Calculated properties

| Crystal | Space group | Method | Remark | Result | experimental value |
|---|---|---|---|---|---|
| CsSc2Zr4N7 | P-6m2, #187 | r²SCAN+rVV10 | - | formation energy -1.81 eV per atom | - |
| zircon-type gadolinium arsenate | - | r²SCAN, quasi-harmonic to first order | - | mean linear thermal expansion at 300 K by r2SCAN 3.6 10⁻⁶/K; mean linear thermal expansion from 300 to 1000 K by r2SCAN 4.5 10⁻⁶/K; mean Grüneisen parameter at 300 K by r2SCAN 0.61; thermal pressure coefficient at 300 K by r2SCAN 1.38 MPa/K | - |
| (001) W24AsN47 surface | P1, #1 | r2SCAN | may be polar | surface energy 1.46 J/m² | - |
| (01-15) ordered IrAsTe0.375Se0.625 surface | R3, #146 | r²SCAN+rVV10 | may be polar | surface energy 1.75 J/m² | - |
| Ti4NiCd4 | I4/mmm | r2SCAN | - | volume 17.9 Å³ per atom | - |
| Cu5Ta4O12 | C2/m, #12 | r2SCAN | the magnetic order is undecided | largest atomic moment 0.11 μB; magnetisation 0.04 T; size of the spin polarisation at Fermi level 44 % | - |
| Al24SnGe4TcO48 | P2 | r2SCAN | - | shear modulus 104 GPa; Young's modulus 263 GPa | - |
| Bi8Se | P-3m1, #164 | r²SCAN+D4 | - | magnetic moment 0.00 μB per atom | - |
| K2Th2O5 | Pnna, #52 | r2SCAN | - | calculated band gap 3.46 eV | - |
| delafossite copper tantalum nitride | R-3m, #166 | r2SCAN | - | volume 12.4 Å³ per atom | volume = 12.38 Å³/atom (293 K, diffraction) |
| ordered Ni2Sn0.5Ge0.5 | Pmn21, #31 | r2SCAN | - | formation energy -0.15 eV per atom | - |
| Si5O4N4 | Pmn21, #31 | r2SCAN | - | magnetic moment 0.00 μB per atom | - |